Simulation summary

formula	space group	system	method	result	measured
WTaFeMnSr₂Ba₂O₁₂	No. 81	(120) slab	r2SCAN	specific surface energy 1.1 J m⁻²	-
Fe₂ScGe	No. 194	(101̄3) slab	r2SCAN	specific surface energy 0.9 J m⁻²	-
TiGe₂N₄	No. 194	-	r2SCAN	average volume per atom 12 Å3/atom	-
beta-MnO2	P42/mnm	-	HSE06	formation enthalpy -1.6 eV per atom	formation enthalpy = -520 kJ/mol (298 K, Kubaschewski thermochemical tables)
YCoGe	Pnma	-	PBEsol	calculated energy band gap 0.0 eV	band gap = 0 eV (a metal, no gap)
BiGaHgSe	No. 186	-	r2SCAN+rVV10	G 19 GPa; Young's modulus 50 GPa	-
In₂FeMnO₆	No. 62	-	r2SCAN+U+rVV10	formation enthalpy -1.9 eV per atom	-
Ba₂SbI	No. 166	-	HSE06	calculated energy band gap 1.6 eV	-
ScMgCeN₃	No. 44	-	r2SCAN	net magnetization 0.0 μB/atom	-
Ga₂Ni₅P	No. 55	-	r2SCAN	theoretical density 8.50 g/cm3; energy above the convex hull of competing phases 70 meV atom⁻¹; atomisation energy per atom 4.42 eV per atom; DOS at EF 0.52 per eV per atom	-
magnesium selenide	No. 225	-	DD-RSH-CAM with spin-orbit coupling	calculated energy band gap 4.3 eV	MgSe (zinc blende, F-43m): band gap = 4.05 eV (300 K)
Mo7ReSi16	P4/mmm	(110) surface	PBEsol	specific surface energy 2.3 J m⁻²	-
Pt₃PdMn₄	No. 139	-	BEEF-vdW	net magnetization 0.0 μB/atom	-
iron germanium telluride	No. 194	(0001) slab	r2SCAN+rVV10	specific surface energy 0.2 J m⁻²	-
BiNb₆Sb	No. 210	(211) slab	r2SCAN	specific surface energy 1.9 J m⁻²	-
Li5GaS4	P21/m	-	r2SCANh	formation enthalpy -1.4 eV per atom	-